DFT results

Within DFT-r2SCAN, monoclinic As2Te2Se (space group P21/c) is found to have a V/N of 31.1 A^3/atom.
triclinic NiAsO3 (space group P1) was studied in DFT-HSE06, where its V/N equals 12.1 A^3/atom.
Within DFT-r2SCAN, Mg3V2O8 (space group Cmce) is found to have a V/N of 11.0 A^3/atom.
Within DFT-r2SCAN, orthorhombic Na2AgP (space group Cmcm) is found to have a V/N of 21.5 A^3/atom.
Within DFT-r2SCAN, orthorhombic Sc6Co2Sn (space group Immm) is found to have a V/N of 20.2 A^3/atom.
Within DFT-r2SCAN, Mn2FeAsO6 (space group P21/c) is found to have a V/N of 9.9 A^3/atom.
tetragonal BaAgSeF (space group P4/nmm) was studied in DFT-r2SCAN, where its V/N equals 22.5 A^3/atom.
Mn12Fe17 (space group I-43m) was studied in DFT-r2SCAN, where its V/N equals 12.4 A^3/atom.
monoclinic SrCaFe4O7 (space group Cc) was studied in r²SCAN+U, where its V/N equals 13.6 A^3/atom.
tetragonal Ca2CoSi2O7 (space group P-421m) was studied in r²SCAN+U, where its V/N equals 12.8 A^3/atom. When it is measured, the volume is 12.87 Å³/atom (diffraction).
Within r²SCAN+rVV10, cubic Rb3ScF6 (rubidium hexafluoroscandate) (space group Fm-3m) is found to have a V/N of 19.4 A^3/atom.
Within DFT-r2SCAN, tetragonal ZnNi2O4 (space group I41/a) is found to have a V/N of 9.8 A^3/atom.
Within r²SCAN+rVV10, orthorhombic Ba2GaSbS5 (space group Pnma) is found to have a V/N of 26.8 A^3/atom.
Within r²SCANh, rhombohedral Sr4PbO6 (space group R-3c) is found to have a V/N of 15.9 A^3/atom.
Within DFT-r2SCAN, tetragonal Sc2Co5AlB2 (space group P4/mbm) is found to have a V/N of 11.1 A^3/atom.
hafnium lead carbide MAX phase was studied in DFT-r2SCAN, where its V/N equals 17.9 A^3/atom.